Computed values

BiLuO3 (R-3), external pressure of 8 GPa; DFT (r2SCAN); relative volume variation -7.361 %
IrCdRbBr6 (P312); HISS; C44 5.46 GPa; ω_max(Γ) of the simulation cell 230.3 cm⁻¹; Voigt-Reuss-Hill Poisson ratio ν_VRH 0.310; longitudinal wave velocity of the polycrystalline aggregate 2.323 km s⁻¹; isotropic aggregate VS 1.218 km s⁻¹; Debye characteristic temperature from elastic data 124.2 K
ZrZnO3 (Pnma); r²SCAN-L; CBM effective mass 0.45 m₀
ZnHgMg2S4 (P3m1), external pressure of 4 GPa; DFT (PBEsol) (remark: without LO-TO splitting); highest-frequency Γ mode without LO–TO splitting 407 cm⁻¹
CdHgSe2 (Pmc2_1); DFT (LDA) (remark: doubtful: it includes the strain energy of another functional's geometry); formation energy -0.33 eV atom⁻¹
rhombohedral AlLaO3 (R-3c), (10-10) biaxial strain, ε = +0.8%; DFT (r2SCAN); lattice parameter c 13.20 Å; density 6.468 g/cm³; ⟨dNN⟩ 2.026 Å; minimum first-shell distance around Al 1.900 Å; distance from aluminum to the furthest atom in its first coordination sphere 1.913 Å; perpendicular strain ε⊥ along the (10-10) normal -0.645 % [experimental value: unstrained AlLaO3 (perovskite, R-3c): a = 5.364, c = 13.129 Å (melt-synthesized, hexagonal axes, XRD), density = 6.532 g/cm³ (from unit-cell volume)]
SnBa2S4 (Ama2); MACE-MPA-0 (machine-learned potential); average volume per atom 31.5 Å3/atom [experimental value: SnBa2S4 (Pna21): volume = 29.54 Å³/atom (diffraction)]
Cu4BaAs2 (Cmmm), (100) biaxial strain, ε = +2.4%; DFT (r2SCAN); electronic density of states near the Fermi level (within about 0.2 eV) 0.351 states/eV per atom; mean in-plane stress (negative in compression) 2.996 GPa